First-principles data

1. CsCoRhCl6 in C2: r2SCAN+U+rVV10 volume 28.8 Å³ per atom
2. AgC₄O₂Br₂ in P2₁/c: r2SCAN+rVV10 volume 16.3 Å³ per atom
3. Ca₂PdCu in P2₁/m: DFT-r2SCAN volume 23.5 Å³ per atom
4. CuAg₆ in I4/mmm: DFT-r2SCAN volume 16.5 Å³ per atom
5. MgFeScO₄ in Imma: r2SCAN+U volume 11.1 Å³ per atom
6. Mg2PdGa3 in P63/mmc: DFT-r2SCAN volume 16.8 Å³ per atom
7. Sc2Ti3Ga4 in P21/c: DFT-r2SCAN volume 17.9 Å³ per atom
8. Tl2CuAsCl6 in Fm-3m: DFT-r2SCAN volume 24.6 Å³ per atom
9. NaBaSb in P6̄2m: r2SCAN+rVV10 volume 34.9 Å³ per atom
10. C₅H₇Cl₄N₂Sb in P2₁/c: r2SCAN+rVV10 volume 13.9 Å³ per atom; vs expt.: volume 14.32 Å³/atom (200 K, diffraction)
11. CsLiAmO₃ in Cmcm: DFT-r2SCAN volume 17.1 Å³ per atom
12. NiPdIn4 in I4/mcm: DFT-r2SCAN volume 19.7 Å³ per atom